{"formula": "KBr₂", "sg": "R-3m", "xc": "r2SCAN+D3(BJ)-ATM", "static dielectric constant": 12}
{"formula": "HgBa₂O₂Cl₂", "sg": "C2/m", "case": "keeping the Sr₂HgO₂Cl₂ lattice", "xc": "DFT (PBEsol)", "static dielectric constant": 9}
{"formula": "α-Si3N4", "sg": "P31c", "case": "+4.5% biaxial strain in the (11-20) plane, other dimensions held", "xc": "DFT (PBEsol)", "remark": "doubtful: the cell isn't fully relaxed", "static dielectric constant": 9, "experimental value": "unstrained Si3N4 (α, P31c): static permittivity = 7.68 (CVD, at 35 GHz, density 3.15 g/cm3)"}
{"formula": "hexagonal GaInO₃", "sg": "P6₃/mmc", "case": "+2.25% shear deformation between [0001] and [11-20]", "xc": "DFT (PBEsol)", "static dielectric constant": 13}
{"formula": "CaBr₃", "sg": "P-1", "xc": "DFT (PBEsol)", "static dielectric constant": 11}
{"formula": "PdSrH₂", "sg": "R-3m", "xc": "DFT (PBEsol)", "remark": "doubtful", "static dielectric constant": 17}
{"formula": "MgCa₂AsSb", "sg": "Cmc2₁", "case": "at 4 GPa", "xc": "DFT (PBEsol)", "remark": "doubtful", "static dielectric constant": 16}
{"formula": "MgCd2ZnSe4", "sg": "P3m1", "xc": "DFT (PBEsol)", "remark": "doubtful", "static dielectric constant": 10}
{"formula": "LiLa2NbO6", "sg": "P21/c", "xc": "r2SCAN meta-GGA", "static dielectric constant": 34}
{"formula": "ZnO2", "sg": "Pa-3", "case": "-0.5% biaxial strain in the (110) plane", "xc": "r2SCAN+D4", "static dielectric constant": 10}
{"formula": "AgNaBeSiSe₄", "sg": "I-4", "xc": "r2SCAN meta-GGA", "static dielectric constant": 9}
{"formula": "PtCs₂H₂", "sg": "I4/mmm", "xc": "DFT (PBEsol)", "static dielectric constant": 10}
{"formula": "Zn₂Mg₄S₄TeSe", "sg": "Cm", "xc": "DFT (PBEsol)", "static dielectric constant": 8}
{"formula": "ZnSr₂TeO₆", "sg": "C2/m", "xc": "r2SCAN meta-GGA", "static dielectric constant": 17, "experimental value": "static permittivity = 14.1 (powder)"}
{"formula": "Na₂SiSeO₆", "sg": "R3", "case": "+2.25% (11-20) biaxial strain", "xc": "DFT (PBEsol)", "static dielectric constant": 9}
{"formula": "Cs2KRbCa4Sb4", "sg": "I4mm", "xc": "r2SCAN meta-GGA", "static dielectric constant": 11}